Calculated properties

Task: estimate the SOGGA11 result for NaInS2 [P-3m1].
Answer: V/N 22.1 Å³ per atom
Experimentally, NaInS2 (R-3m) has a volume of 20.76 Å³/atom (diffraction).

Q: What does optB86b-vdW give for rocksalt indium monophosphide [Fm-3m]?
A: The V/N is 20.9 Å³ per atom.
In experiments on InP (F-43m), the volume is 25.03 Å³/atom (diffraction).

Task: estimate the r2SCAN meta-GGA result for PbSi2CGe2 [P3m1] ((11-20) plane strained biaxially by +1%).
Answer: V/N 20.7 Å³ per atom

Task: estimate the HSE06 hybrid DFT result for TaWMo2 [Cmmm].
Answer: V/N 16.1 Å³ per atom

Q: What does DFT (PBEsol) give for LuNbO4 [Cmc21]?
A: The V/N is 12.9 Å³ per atom.

Q: What does vdW-DF3-opt1 give for BaMg2PAs [P3m1]?
A: The V/N is 25.6 Å³ per atom.

Q: What does HSE06 hybrid DFT give for NbCoAg [P6_3/mmc] (remark: doubtful)?
A: The V/N is 15.8 Å³ per atom.

Task: estimate the PET-OMat-S (machine-learned potential) result for SnGeO4 [P2_1/c].
Answer: V/N 10.3 Å³ per atom